compound, symmetry, case, functional, remark, theoretical bandgap energy [eV], observed
Sc16CrGe15O56, "R-3m, rhombohedral", -, HSE06, -, 2.8, -
AgZnGaS3, "I-42d, tetragonal", -, HSE06, -, 2.3, -
AgAl5S8, "F-43m, cubic", -, G0W0 with spin-orbit coupling, -, 2.9, -
In5As3Se3, "P31m, trigonal", -, HSE06, -, 1.1, -
Rb2K3AuAs2, "P63/mmc, hexagonal", -, r2SCAN, -, 0.5, -
double perovskite Ba2ScTaO6, "Fm-3m, cubic", -, r2SCAN+rVV10, -, 3.6, "band gap 4.66 eV (powder, diffuse reflectance)"
Ba2CuO2I, "P21/m, monoclinic", -, HSE06, -, 3.9, -
CdZn2Se3, "Cc, monoclinic", -, r2SCAN, -, 1.5, -
ZrFe2P12, "C2/c, monoclinic", -, r2SCAN+rVV10, -, 0.1, -
zinc-blende indium monoarsenide, "F-43m, cubic", -, HSE06, -, 0.4, "band gap 0.36 eV (sphalerite, at Γ)"
LaRhTeO6, "P-31c, trigonal", -, HSE06, -, 4.2, -
BaCu2O2, "I41/amd, tetragonal", -, DD-RSH-CAM with spin-orbit coupling, -, 3.5, -
AgAsO3, "R-3, rhombohedral", -, HSE06, -, 2.2, -
ordered CdSe0.8S0.2, "P3m1, trigonal", -, G0W0 with spin-orbit coupling, -, 1.7, -
Ag2Br3, "R-3c, rhombohedral", -, r2SCAN, -, 0.0, -
Sb2Se2S, "Pnma, orthorhombic", -, an optimally tuned hybrid with spin-orbit coupling, -, 1.5, "Sb2Se2S (alloy, Pnma): band gap 1.25 eV (nanostructure, optical absorption)"
calcium metaborate-I, -, -, HSE06, -, 7.1, -
K2SrTa2O7, I4/mmm, -, r2SCAN+rVV10, -, 2.6, "optical gap 3.8 eV (roughly, at an unstated temperature, by diffuse reflectance, on a powder)"
In2AlAs3, "I-4m2, tetragonal", -, HSE06, -, 1.1, -
Fe3GaAl2, Pmmm, -, r2SCAN, -, 0.0, -
La3InTe6, "Cmc21, orthorhombic", -, r2SCAN+rVV10, -, 1.2, -
elpasolite cesium sodium lanthanum bromide, -, -, G0W0 with spin-orbit coupling, -, 7.0, -
RhHf7Ti16O48, P1, -, HSE06, -, 2.0, -
Ca7Ce8Re8TlH48, F-43m, -, r2SCAN+U, -, 0.3, -
Y11AuF36, "P1, triclinic", -, HSE06, -, 3.3, -
zinc-blende mercury(II) telluride, -, -, r2SCAN+rVV10, -, 0.0, "band gap 0 eV (a semimetal, at an unstated temperature)"
Pb7CdSn8Te16, "Cm, monoclinic", non-spin-polarized, HSEsol, -, 0.1, -
Pr3Th5As8, R-3m, -, r2SCAN+rVV10, 4f levels left out, 0.0, -
YB5O9 (yttrium pentaborate), "P21/c, monoclinic", -, HSE06, -, 7.4, -
CrW17Se36, "P-6m2, hexagonal", -, HSE06+D3, -, 0.8, -
La2OSe2, "P21/c, monoclinic", -, DD-r2SCANH with spin-orbit coupling, -, 3.3, -
Mg8Ga4TiO16, "P-1, triclinic", -, HSE06, -, 4.6, -